Simulation summary

At the GGA-PBE level, a sheet of Sb2Se3 (on the lattice of Sb2S3) shows an electron affinity of 4.07 eV.

At the SCAN level, InAl2As2Sb [Imm2] (remark: doubtful: it includes the strain energy of another functional's geometry) shows a formation energy of -0.39 eV per atom.

According to r²SCAN, NbMn3KO9 [Pmn21] has a magnetic moment of 0.64 μB per atom.

Experiment gives MgGeN2 (Pna21) a band gap of 4.28 eV (film, optical transmittance). According to GGA-PBEsol, MgGeN2 [R-3m] has a theoretical band gap of 2.38 eV.

At the WC level, B4N3P [Cm] shows a hole mass (harmonic mean over directions) of 0.347 m_e.

As measured, unstrained FeSO4 (Pnma) has a volume of 11.81 Å³/atom (293 K, diffraction). At the MACE-MPA-0 (machine-learned potential) level, alpha-iron(II) sulfate [Cmcm] (ε_[100] = -1.2%, uniaxial) shows a volume of 12.3 Å³ per atom.

According to GGA-PBE, SbAlNP [R3m] has a density of 4.269 g/cm³, a mean distance to the nearest neighbour of 2.144 Å, a lattice constant a of 3.976 Å, a lattice constant c of 16.52 Å and a mean distance from the Sb site to its 4 nearest neighbours of 2.372 Å.

According to HSE, a sheet of cadmium iodide has a theoretical band gap of 3.49 eV.